DFT results

Within MACE-MPA-0 (machine-learned potential), CuO (F-43m) (+1.2% uniaxial strain along [110]) (remark: without LO-TO splitting) is found to have a maximum zone-center phonon frequency (no LO-TO splitting) of 301 cm^-1. In the lab, unstrained CuO (monoclinic tenorite, C2/c) shows a highest zone-centre phonon of 633.5 cm⁻¹ (powder, in situ Raman).